Simulation summary

Within rSCAN, hexagonal close-packed aluminum is found to have a volume of 16.1 Å³/atom. When Al (Fm-3m) is measured, the volume is 16.41 Å³/atom (diffraction).

Within DFT-PBE, Al2 Co1 Cu1 (P4/mmm) is found to have a volume of 12.5 Å³/atom.

SnCN2H5Br3 (Amm2) was studied in PET-OMat-S (machine-learned potential) (remark: doubtful: it relaxed to a cell whose proportions differ from the given one's by over 8%), where its volume equals 18.6 Å³/atom.

Within PET-MAD-S 1.6 (machine-learned potential), MgAl₂S₄ (magnesium thioaluminate) (Fd-3m) is found to have a volume of 18.9 Å³/atom. In experiments on MgAl2S4 (Pnma), the volume is 19.10 Å³/atom (diffraction).

Within PET-OMAD-S (machine-learned potential), Pb1 S1 Se1 Sn1 (R3m) is found to have a volume of 26.0 Å³/atom.

Within DFT-r2SCAN, Hg4 Se1 Te4 Zn1 (I-4) is found to have a volume of 32.8 Å³/atom.

Ge1 Pb7 (P-43m) was studied in SCAN, where its volume equals 37.9 Å³/atom.

Within DFT-r2SCAN, C1 N1 Ta1 W1 (Pm) (biaxial ε∥ = +4.5%, (001) plane) is found to have a volume of 11.4 Å³/atom.

Ir3 O6 V1 (R3) was studied in CHGNet 0.3.0 (machine-learned potential), where its volume equals 10.9 Å³/atom.

Within SevenNet-0 (machine-learned potential), C3 Ge1 Si4 (Amm2) (uniaxial [010] strain of +0.8%) is found to have a volume of 12.7 Å³/atom.

B1 In1 P1 Sb1 (R3m) was studied in DFT-PBEsol, where its volume equals 21.5 Å³/atom.

Within DFT-PBE, Ir1 Nb2 O8 Ru1 (Cmmm) (uniaxial [010] strain of -3%) is found to have a volume of 11.2 Å³/atom.